Calculated properties

Crystal & Symmetry & System & lab value & Theory & Remark & Result \\
\hline
orthorhombic CaSrSi & Pnma, No. 62 & - & - & r²SCAN & - & computed band gap 0.65 eV \\
B$_{6}$C$_{3}$SeS$_{2}$ & - & two-dimensional crystal & - & LDA & doubtful: it includes the strain energy of another functional's geometry & energy of mixing from B2CSe and B2CS as such sheets -11.35 meV/atom \\
monoclinic Al$_{2}$Ga$_{2}$N$_{2}$AsP & Pm, No. 6 & - & - & GGA-PBE & - & density of states within about 0.4 eV of the Fermi level 0.110 states/eV per atom; energy of mixing from GaAlNP and GaAlNAs in the R3m structure 5.155 meV/atom \\
tetragonal PdHf$_{2}$(100) surface & I4/mmm, No. 139 & film 4.9 angstroms in thickness & - & r2SCAN+D3(BJ) & - & density of states within about 0.2 eV of the Fermi level 0.802 states/eV per atom \\
monoclinic CrPAs(100) surface & C2/m, No. 12 & film 3.6 angstroms in thickness & - & SevenNet-0 (machine-learned potential) & - & surface energy 0.77 J/m2 \\
monoclinic SnNa$_{4}$O$_{3}$ & Cc, No. 9 & - & - & GGA-PBEsol & - & lattice constant a 5.807 Å; lattice constant b 16.63 Å; lattice constant c 5.875 Å; density 3.223 g/cm³; mean distance to the nearest neighbour 2.173 Å; β of the conventional cell 110.0 ° \\
monoclinic ordered Sc$_{0.5}$Al$_{0.5}$N & Cm, No. 8 & - & - & r²SCAN & - & shortest distance between two atoms 1.857 Å \\
Na2LiRh3O6 & C2/m & neutral Li interstitial, 36-atom cell, from the pure elements & - & r2SCAN+D3(BJ) & doubtful: it includes the strain energy of another functional's geometry & formation energy 0.85 eV \\
Sc8Al7Au & Fd-3m & far pair & - & r²SCAN & doubtful & interaction energy of the pair (negative for attraction) 0.112 eV \\
orthorhombic ordered Mg$_{0.75}$Zn$_{0.25}$O & Cmmm, No. 65 & - & - & HSE06@PBE & - & computed band gap 5.29 eV \\
C & Fd-3m & P substituting for C, 1 in 32 & undoped C (diamond, Fd-3m): band gap = 5.47 eV (300 K) & LDA & - & computed widest gap near the Fermi level 3.668 eV; computed gap between filled and empty levels 0.000 eV \\
tetragonal WSi2 & I4/mmm & (001) surface, 7.8 Å film & - & optB88-vdW & - & density of states within about 0.2 eV of the Fermi level 0.583 states/eV per atom \\
monoclinic ordered WS$_{0.5}$Se$_{1.5}$ & P2/m, No. 10 & two-dimensional crystal, 1L & - & GLLB-SC & - & electron effective mass 0.40 m_e \\
α-GeTe & R3m & (11-20) surface, 4.2 Å film & - & HSE06@PBE & - & ionization potential 4.58 eV \\
rhombohedral ordered InAl$_{0.5}$Ga$_{0.5}$S$_{3}$ & R3, no. 146 & Ga$_\text{In}^{0}$ (site 1 of 2), 30-atom supercell, referenced to the pure elements & - & GGA-PBE & - & formation energy 0.13 eV \\
Al$_{2}$RhRu & - & thin film exposing the (110) face, thickness t ≈ 10 Å & - & r²SCAN & - & computed band gap 0.00 eV \\
LiAg3O2 & Ibam & - & volume = 14.10 Å³/atom (diffraction) & GGA-PBE & - & volume 14.5 Å³/atom \\
orthorhombic hafnium orthosilicate (HfSiO$_{4}$) & Cmmm, No. 65 & (010) slab, film 16.3 angstroms in thickness & - & GGA-PBEsol & - & electron affinity 5.72 eV \\
monoclinic ordered Sn$_{0.5}$Ge$_{0.5}$O$_{2}$(001) surface & P2$_{1}$/c, No. 14 & film 7.4 angstroms in thickness & - & GGA-PBEsol & - & ionization potential 7.41 eV \\
ScBC & - & thin film exposing the (11$\bar{2}$0) face, approximately 7 Å thick, with Hf on the outermost Sc sites & - & optB88-vdW & - & work function 4.22 eV \\
orthorhombic Co$_{2}$W$_{2}$BP & Pmn2$_{1}$, No. 31 & - & - & GGA-PBEsol & - & density of states within about 0.4 eV of the Fermi level 0.614 states/eV per atom \\
monoclinic WNbS$_{2}$Se$_{2}$ & Pm, No. 6 & - & - & PBE+D3(BJ) & - & lattice constant a 5.679 Å; lattice constant b 3.282 Å; lattice constant c 12.42 Å; β of the conventional cell 90.00 ° \\
h-BN-type magnesia & - & neutral O monovacancy, 32-atom supercell & undoped MgO (phase not stated): band gap = 7.8 eV (bulk value, approximate) & PBE+D3(BJ) & - & computed widest gap near the Fermi level 1.829 eV; computed gap between filled and empty levels 1.829 eV \\
trigonal Al$_{6}$P$_{5}$N & P31m, No. 157 & P-site C (site 1 of 2), 1-in-15 replacement & - & GGA-PBEsol & - & substitution energy 2.06 eV \\
trigonal LN & - & - & volume = 10.62 Å³/atom (300 K, diffraction) & PET-MAD-S 1.6 (machine-learned potential) & - & volume 10.5 Å³/atom \\
ordered SnSe$_{0.5}$S$_{1.5}$ & - & neutral Sn-on-Se antisite defect in a sheet, 36-atom supercell & - & HSE06@PBE & doubtful & electron affinity 4.79 eV \\
Bi & - & (11-20) film, about 14 Å thick, with Sn for the outermost Bi & - & GGA-PBE & - & density of states within about 0.2 eV of the Fermi level 0.488 states/eV per atom \\
CdHfO3 & R3c & In substituting for Hf, 1 in 6 & - & r2SCAN+rVV10 & doubtful: the moment doesn't fit the electron count, so bands are partly filled on this k-mesh & net spin moment of the cell 0.800 μB; largest spin moment on one atom 0.118 μB \\
monoclinic ZrHfO$_{2}$STe & P2$_{1}$, No. 4 & - & - & GGA-PBE & - & hole mass (harmonic mean over directions) 0.581 m_e \\
hexagonal Co$_{6}$ZrYB$_{4}$ & P6/mmm, No. 191 & - & - & MACE-MPA-0 (machine-learned potential) & - & shear modulus (Hill average) 118.0 GPa; Young's modulus (Hill average) 300.8 GPa; elastic constant C11 366.6 GPa; elastic constant C12 151.5 GPa; elastic constant C13 157.6 GPa; elastic constant C33 339.8 GPa \\
NaLi6Sc & R-3m & (10-10) surface, 4.3 Å film & - & RPBE & - & density of states within about 0.2 eV of the Fermi level 0.816 states/eV per atom \\
monoclinic WVSi$_{4}$(110) surface & C2/m, No. 12 & film 5.9 angstroms in thickness & - & r²SCAN & - & surface energy 2.35 J/m2 \\